compound; space group; observed; theory; result
rubidium manganese titanium bromide (Rb2MnTiBr6); Pmma; -; r²SCAN+U+rVV10; theoretical least direct gap 2.11 eV
BeSiO3; Ibca; -; HSE06 hybrid DFT; theoretical least direct gap 7.68 eV
Fe4ZnCaLi4O10; P1; -; r2SCAN meta-GGA; theoretical least direct gap 2.50 eV
P2O5; R-3m; -; r²SCAN+rVV10; theoretical least direct gap 5.79 eV
titanium vanadium oxide (TiV2O7); P21/m; -; HSE06 hybrid DFT; theoretical least direct gap 3.64 eV
scheelite NbLaO4; -; "NbLaO4 (C2/c): optical gap = 4.35 eV (from a fit that allows for excitons, at an unstated temperature, by diffuse reflectance, on a powder); NbLaO4 (monoclinic, C2/c): density = 5.906 g/cm³ (powder, X-ray density, XRD unit cell)"; HSE06 hybrid DFT; "theoretical least direct gap 5.93 eV; density 5.80 g/cm³; energy above competing phases -84 meV/atom"
LuBO3; P21/m; LuBO3 (phase not stated): density = 6.9 g/cm³; r²SCANh; "theoretical least direct gap 6.14 eV; density 7.24 g/cm³; energy above competing phases 103 meV/atom"
Ca2Cu(AsO4)2·2H2O; P21/c; -; HSE06 hybrid DFT; theoretical least direct gap 4.57 eV
In2ZrBr6; P4/mnc; -; HSE06 hybrid DFT; theoretical least direct gap 3.05 eV
sodium tungsten oxide (Na2WO4); Fddd; -; r2SCAN meta-GGA; theoretical least direct gap 4.98 eV
NbI2Br3; C2/m; -; HSE06 hybrid DFT; theoretical least direct gap 1.93 eV
ZnMnF4; I41md; -; r²SCAN+U; theoretical least direct gap 3.14 eV